DFT results

compound	space group	case	expt.	functional	result
boron triiodide	P6₃/m	-	-	HSE	theoretical least direct gap 3.73 eV
cubic cesium germanium chloride	-	start: HSE06	-	derived from G0W0@HSE06	widening of HSE06's gap by G0W0 0.64 eV
Rb₂FeF₆ (rubidium iron fluoride)	I4/mmm	-	-	r²SCAN	formation energy -2.72 eV per atom
lithium tetrachlorozincate	I4̄	-	Li2ZnCl4 (Fd-3m): volume = 19.77 Å³/atom (diffraction)	r2SCANh	volume 22.8 Å³ per atom
Nb-Ni compound NbNi₂	I4/mmm	-	-	r²SCAN	density 8.96 g/cm³; energy above competing phases 32 meV/atom; cohesive energy 5.48 eV/atom; states at Fermi level 0.46 per eV per atom
LaPt₂Si₂ (lanthanum platinum silicide)	P4/nmm	-	-	GGA-PBE	formation energy -1.12 eV per atom
Ag2PdCl6	Pnnm	-	-	r²SCAN	formation energy -0.63 eV per atom
YNi₂Si₂ (yttrium nickel silicide)	P4/nmm	-	YNi2Si2 (I4/mmm): volume = 14.97 Å³/atom (diffraction)	r²SCAN	volume 14.7 Å³ per atom
NiFeO(PO₄)	Pnma	-	-	r²SCAN	largest atomic moment 3.76 μB; magnetisation 0.00 T; lead of parallel spins over the best other order -104 meV per magnetic atom
Li₂CrCl₃F	C2/m	-	-	r2SCAN+U	density 2.51 g/cm³
sodium iron phosphate	Cmcm	-	-	r2SCAN+U	formation energy -2.31 eV per atom
Co-Os-Ir compound CoOsIr	P3m1	-	-	GGA-PBEsol	volume 13.0 Å³ per atom